{"compound": "hexagonal BaCoN", "space_group": "P63/mmc", "method": "r2SCAN+rVV10", "largest atomic magnetic moment [μB]": 1.34, "μ_0M_s [T]": 0.00, "min(E_non-FM) − E_FM [meV per magnetic atom]": -329}
{"compound": "hexagonal EuZr4S5", "space_group": "P63/mmc", "method": "r²SCAN", "remark": "the magnetic order is undecided", "largest atomic magnetic moment [μB]": 6.77, "μ_0M_s [T]": 0.43, "unsigned degree of spin polarisation at E_F [%]": 1, "min(E_non-FM) − E_FM [meV per magnetic atom]": 0.0}
{"compound": "monoclinic Co2MnO5", "space_group": "C2/c", "method": "GGA-PBE", "largest atomic magnetic moment [μB]": 2.27, "μ_0M_s [T]": 0.00, "unsigned degree of spin polarisation at E_F [%]": 0.0, "min(E_non-FM) − E_FM [meV per magnetic atom]": -15}
{"compound": "rhombohedral Li3LaCrN3", "space_group": "R-3", "method": "r²SCAN", "largest atomic magnetic moment [μB]": 0.96, "μ_0M_s [T]": 0.00, "min(E_non-FM) − E_FM [meV per magnetic atom]": -240}
{"compound": "orthorhombic TlCuMnS2", "space_group": "Cccm", "method": "r²SCAN", "largest atomic magnetic moment [μB]": 3.85, "μ_0M_s [T]": 0.00, "min(E_non-FM) − E_FM [meV per magnetic atom]": -316}
{"compound": "Ca2CrRuO6", "space_group": "P21/c", "method": "r²SCAN", "largest atomic magnetic moment [μB]": 2.15, "μ_0M_s [T]": 0.42}
{"compound": "hexagonal VFe6Ge6", "space_group": "P6/mmm", "method": "GGA-PBE", "largest atomic magnetic moment [μB]": 1.94, "μ_0M_s [T]": 0.00, "unsigned degree of spin polarisation at E_F [%]": 0.0, "min(E_non-FM) − E_FM [meV per magnetic atom]": -30}
{"compound": "Ti2SBr2", "space_group": "C2/m", "method": "r²SCAN", "largest atomic magnetic moment [μB]": 1.10, "μ_0M_s [T]": 0.00, "min(E_non-FM) − E_FM [meV per magnetic atom]": -112}
{"compound": "TaFe2Ir", "space_group": "F-43m", "method": "r²SCAN", "largest atomic magnetic moment [μB]": 3.26, "μ_0M_s [T]": 1.15, "unsigned degree of spin polarisation at E_F [%]": 2, "min(E_non-FM) − E_FM [meV per magnetic atom]": 125.6}
{"compound": "KFe4S5", "space_group": "C2/m", "method": "r²SCAN", "largest atomic magnetic moment [μB]": 3.11, "μ_0M_s [T]": 0.00, "min(E_non-FM) − E_FM [meV per magnetic atom]": -367}
{"compound": "NiMnP2O7", "space_group": "C2", "method": "r2SCAN+U", "largest atomic magnetic moment [μB]": 4.24, "μ_0M_s [T]": 0.00, "min(E_non-FM) − E_FM [meV per magnetic atom]": -2.8}
{"compound": "hexagonal Sc6RhTe2", "space_group": "P-62m", "method": "r²SCAN", "largest atomic magnetic moment [μB]": 0.10, "μ_0M_s [T]": 0.06, "unsigned degree of spin polarisation at E_F [%]": 14, "min(E_non-FM) − E_FM [meV per magnetic atom]": 2}
{"compound": "rhombohedral Mn9O8Cl2", "space_group": "R-3m", "method": "r²SCAN", "remark": "the magnetic order is undecided", "largest atomic magnetic moment [μB]": 4.19, "μ_0M_s [T]": 0.25, "min(E_non-FM) − E_FM [meV per magnetic atom]": -106}
{"compound": "rhombohedral Ta3NbCoOs3", "space_group": "R-3m", "method": "r²SCAN", "largest atomic magnetic moment [μB]": 1.79, "μ_0M_s [T]": 0.00, "unsigned degree of spin polarisation at E_F [%]": 0.0, "min(E_non-FM) − E_FM [meV per magnetic atom]": -9}
{"compound": "CaMn3GeO8", "space_group": "Cm", "method": "r2SCAN+U", "largest atomic magnetic moment [μB]": 4.18, "μ_0M_s [T]": 0.00, "min(E_non-FM) − E_FM [meV per magnetic atom]": -5}
{"compound": "orthorhombic MgCoFeO4", "space_group": "Imma", "method": "r2SCAN+U", "largest atomic magnetic moment [μB]": 3.91, "μ_0M_s [T]": 0.16, "min(E_non-FM) − E_FM [meV per magnetic atom]": -222}
{"compound": "Gd2CS", "space_group": "P63/mmc", "method": "GGA-PBE", "largest atomic magnetic moment [μB]": 6.88, "μ_0M_s [T]": 2.04, "unsigned degree of spin polarisation at E_F [%]": 100, "min(E_non-FM) − E_FM [meV per magnetic atom]": 1}
{"compound": "tetragonal PdF2", "space_group": "I41/amd", "method": "HSE06", "largest atomic magnetic moment [μB]": 1.44, "μ_0M_s [T]": 0.00, "min(E_non-FM) − E_FM [meV per magnetic atom]": -92}
{"compound": "monoclinic Ca2AlVO5", "space_group": "Cm", "method": "r2SCAN+U", "largest atomic magnetic moment [μB]": 1.45, "μ_0M_s [T]": 0.00, "min(E_non-FM) − E_FM [meV per magnetic atom]": -10}
{"compound": "monoclinic CaFeGe2O6", "space_group": "C2/c", "method": "r2SCAN+U", "largest atomic magnetic moment [μB]": 3.48, "μ_0M_s [T]": 0.00, "min(E_non-FM) − E_FM [meV per magnetic atom]": -3, "expt.": "ordered moment 4.4 μB (for Fe, 4 K, neutron powder diffraction)"}
{"compound": "rhombohedral FeRuF6", "space_group": "R-3", "method": "r2SCAN+rVV10", "largest atomic magnetic moment [μB]": 3.89, "μ_0M_s [T]": 0.00, "min(E_non-FM) − E_FM [meV per magnetic atom]": -10.3}
{"compound": "Cs2HgPdCl6", "space_group": "P4/mmm", "method": "r2SCAN+rVV10", "largest atomic magnetic moment [μB]": 0.87, "μ_0M_s [T]": 0.00, "min(E_non-FM) − E_FM [meV per magnetic atom]": -100}
{"compound": "Na2CuFe2O6", "space_group": "P312", "method": "r²SCAN", "largest atomic magnetic moment [μB]": 3.88, "μ_0M_s [T]": 0.00}
{"compound": "tetragonal KGdTe4", "space_group": "P4/nbm", "method": "r2SCAN+rVV10", "largest atomic magnetic moment [μB]": 7.07, "μ_0M_s [T]": 0.00, "min(E_non-FM) − E_FM [meV per magnetic atom]": -3}
{"compound": "cubic Ba2NiTcO6", "space_group": "Fm-3m", "method": "r2SCAN+U", "largest atomic magnetic moment [μB]": 1.73, "μ_0M_s [T]": 0.27, "unsigned degree of spin polarisation at E_F [%]": 100, "min(E_non-FM) − E_FM [meV per magnetic atom]": 13}
{"compound": "orthorhombic LiCrSe2", "space_group": "Pnma", "method": "r²SCAN", "largest atomic magnetic moment [μB]": 2.91, "μ_0M_s [T]": 0.00, "min(E_non-FM) − E_FM [meV per magnetic atom]": -1.6}
{"compound": "orthorhombic NaRuF4", "space_group": "Fdd2", "method": "r²SCAN", "largest atomic magnetic moment [μB]": 0.62, "μ_0M_s [T]": 0.00, "min(E_non-FM) − E_FM [meV per magnetic atom]": -4}
{"compound": "tetragonal FeNiPdPt", "space_group": "P42/mmc", "method": "r²SCAN", "largest atomic magnetic moment [μB]": 3.47, "μ_0M_s [T]": 1.10, "unsigned degree of spin polarisation at E_F [%]": 61, "min(E_non-FM) − E_FM [meV per magnetic atom]": 41}
{"compound": "tetragonal KMnSb2", "space_group": "P4/nmm", "method": "r²SCAN", "largest atomic magnetic moment [μB]": 4.07, "μ_0M_s [T]": 0.00, "unsigned degree of spin polarisation at E_F [%]": 0.0, "min(E_non-FM) − E_FM [meV per magnetic atom]": -148}
{"compound": "orthorhombic LaEuO2Se", "space_group": "Cmcm", "method": "GGA-PBE", "largest atomic magnetic moment [μB]": 6.10, "μ_0M_s [T]": 0.69, "unsigned degree of spin polarisation at E_F [%]": 100, "min(E_non-FM) − E_FM [meV per magnetic atom]": 20}
{"compound": "monoclinic AgMn2O4", "space_group": "P2/m", "method": "r2SCAN+U", "remark": "the magnetic order is undecided", "largest atomic magnetic moment [μB]": 3.38, "μ_0M_s [T]": 0.87, "min(E_non-FM) − E_FM [meV per magnetic atom]": 0.0}
{"compound": "NiBr2Cl2", "space_group": "P-3m1", "method": "r2SCAN+rVV10", "remark": "the magnetic order is undecided", "largest atomic magnetic moment [μB]": 1.59, "μ_0M_s [T]": 0.19, "min(E_non-FM) − E_FM [meV per magnetic atom]": 1}